DFT results

Crystal	Symmetry	Method	Remark	Result	measured
C4HClN2S2	P21/c	rVV10	-	mean atomic volume 16.0 Å³ per atom	volume 16.40 Å³/atom (100 K, diffraction)
Cu3TeS3F	#160	DFT (r2SCAN)	without LO-TO splitting	highest Γ-point phonon frequency 360 cm-1	-
Ni3CuO	#221	DFT (LDA)	-	density of electronic states g(E) within roughly 0.2 eV on either side of the Fermi level 0.811 states/eV per atom	-
LiZnIn2	#166	r2SCAN+D4	doubtful	⟨vF⟩ 9.338 10⁵ m/s	-
BaBi	#187	DFT (r2SCAN)	-	D_calc 6.243 g/cm³; mean nearest-neighbour distance 3.400 Å; unit cell dimension a 5.530 Å; unit-cell edge length c 6.955 Å; avg. 1NN shell distance (Bi site) 3.162 Å	-
HgBr	#139	HLE17	-	conduction-band effective mass 0.47 m_0	-
Ca8Rh	#225	DFT (LDA)	doubtful	density of electronic states g(E) within roughly 0.2 eV on either side of the Fermi level 0.659 states/eV per atom	-
PbH3BCl5NSi	#11	r2SCAN+rVV10	-	enthalpy of formation -0.70 eV/atom	-